DFT results

HfMoSe3Te (P3m1), +1% biaxial strain in the (0001) plane | rev-vdW-DF2 | theoretical band gap: 0.00 eV
α-bismuth oxide | PBEsol | theoretical band gap: 2.13 eV [lab value: optical gap 2.79 eV (at an unstated temperature, by diffuse reflectance, on a powder of microrods)]
HfVS4 (P-6m2) | PBE+D3(BJ) | electronic density of states near the Fermi level (within about 0.2 eV): 0.307 states/eV per atom | spin polarisation near the Fermi level: -52.53 % | largest atomic spin magnetic moment: 0.817 Bohr magnetons
BiSbSeTe2 (Cm) | r²SCAN0 | theoretical band gap: 1.17 eV
lanthanum (I4/mmm) | r²SCAN+SOC (remark: doubtful: the cell is unstable against strain in DFT) | elastic stiffness c11: 17.65 GPa | elastic stiffness c12: 47.96 GPa | elastic stiffness c13: 14.35 GPa | elastic stiffness c33: 28.94 GPa | elastic stiffness c44: 12.04 GPa
HfVO4 (R-3m) | r2SCAN | net magnetization: 0.17 μ_B/atom
rock-salt SnP (Fm-3m) | PBE (remark: doubtful) | mean magnitude of the group velocity on the Fermi surface: 13.73 10⁵ m/s | relative energy E_rel (reference: I4mm structure): 0.45 meV atom⁻¹
ZnSnN2 (Ima2) | PBEsol | average volume per atom: 13.7 Å3/atom
Ba2ZrTiO6 (Fm-3m) | PBE0 | theoretical Eg (direct): 4.562 eV
HT-lithium cobalt oxide, +4.5% uniaxial strain along [0001] | PBEsol | unit-cell parameter a: 2.798 Å | length of lattice vector c: 14.42 Å | mass per unit volume: 4.989 g/cm^3 | average nearest-neighbor distance: 1.965 Å | shortest O nearest-neighbour distance: 1.912 Å | longest O bond length in the first coordination shell: 2.125 Å [lab value: unstrained LiCoO2 (hexagonal, ordered rocksalt, R-3m): a = 2.815, c = 14.05 Å (298 K); unstrained LiCoO2 (α-NaFeO2 type, R-3m): density 5.1 g/cm³ (theoretical (X-ray) density)]
BiSb3Se6, sheet, +2.25% biaxial strain in its plane | HSE06@PBE | theoretical Eg (direct): 1.253 eV
WMoN2 (Pmm2), -0.75% uniaxial strain along [100] | SevenNet-0 (machine-learned potential) | average volume per atom: 10.4 Å3/atom